Calculated properties

Cs2Pt (P63/mmc)
functional: PBE
mean atomic volume: 40.7 Å^3/atom

Ag2V3S6Te (No. 189)
functional: r2SCAN
ΔE_f: -0.84 eV atom⁻¹

Mg2NdNi9 (No. 166)
functional: PBE
mean atomic volume: 13.5 Å^3/atom

ordered Na0.5Li0.5BaAs (No. 189), +3% (10-10) biaxial strain, out-of-plane dimension fixed
functional: CHGNet 0.3.0 (machine-learned potential)
strain energy E_s: 8.336 meV per atom
⟨σ_∥⟩ (tension positive): 1.400 GPa

ZrSiO4 (No. 31)
functional: MACE-MPA-0 (machine-learned potential)
ΔE_f: -2.96 eV atom⁻¹
measured: ZrSiO4 (phase not stated): formation enthalpy = -2033.4 kJ/mol (298 K)

Ag2S (No. 224)
functional: PET-MAD-S 1.6 (machine-learned potential)
mean atomic volume: 26.6 Å^3/atom
measured: Ag2S (P21/c): volume = 17.97 Å³/atom (diffraction)

Ba2LaTaO6 (P4/mmm)
functional: SevenNet-0 (machine-learned potential)
ΔE_f: -2.94 eV atom⁻¹

FePtNi6 (No. 25), +1.5% equibiaxial strain in (001)
functional: LDA
net magnetic moment μ: 0.85 μ_B/atom

FeGa2Al4 (Cmcm)
functional: PBE
ΔE_f: -0.12 eV atom⁻¹

Sr2ZnS3 (No. 62), -1.2% equibiaxial strain in (001)
functional: PBE
mean atomic volume: 23.7 Å^3/atom

CsSrVO4 (P212121)
functional: PBE+U
cell parameter a: 5.970 Å
length of lattice vector b: 8.125 Å
unit-cell parameter c: 10.95 Å

NbRuCo2 (No. 25)
functional: PBEsol
mean atomic volume: 12.5 Å^3/atom

CsRbGe2Br6 (Pm)
functional: r²SCAN+D3(BJ)
remark: doubtful: it includes the strain energy of another functional's geometry
ΔE_f: -1.38 eV atom⁻¹

GaZn (No. 123)
functional: PBE
ΔE_f: 0.07 eV atom⁻¹

Ba2SrCaTi4O12 (I4/mmm), +2% biaxial strain in the (110) plane
functional: PBE0
theoretical band gap: 4.03 eV

Ga2Al3As4Bi (No. 160)
functional: SevenNet-0 (machine-learned potential)
remark: without LO-TO splitting
ω_max(Γ): 303 cm⁻¹

anatase HfO2 (No. 141)
functional: r2SCAN
theoretical direct band gap: 4.830 eV
measured: HfO2 (phase not stated): smallest direct gap = 5.9 eV

MnCa4S5 (No. 187)
functional: SevenNet-l3i5 (machine-learned potential)
remark: without LO-TO splitting
ω_max(Γ): 354 cm⁻¹

CdHgBeTe3 (No. 156)
functional: PBE+D3(BJ)
mean atomic volume: 30.3 Å^3/atom

Ca2H3PO6 (P-62m)
functional: r2SCAN
cell parameter a: 6.497 Å
unit-cell parameter c: 3.417 Å
mass density: 2.793 g cm⁻³
average nearest-neighbor distance ⟨d_NN⟩: 1.397 Å
minimum first-shell coordination distance d_min of P: 1.475 Å
distance from P to its farthest first-shell neighbor: 1.475 Å

Ta2NbN3 (No. 8)
functional: rev-vdW-DF2
density of electronic states g(E) within roughly 0.2 eV on either side of the Fermi level: 0.054 states/eV per atom

Nb3Co3SnGeSi2 (No. 6)
functional: PBEsol
density of electronic states g(E) within roughly 0.2 eV on either side of the Fermi level: 0.839 states/eV per atom

Pb2LaTaO6 (No. 12)
functional: HSE06@PBE
theoretical band gap: 2.89 eV

TiNbCu4Al2 (Pmm2)
functional: r²SCAN+rVV10
density of electronic states g(E) within roughly 0.2 eV on either side of the Fermi level: 0.671 states/eV per atom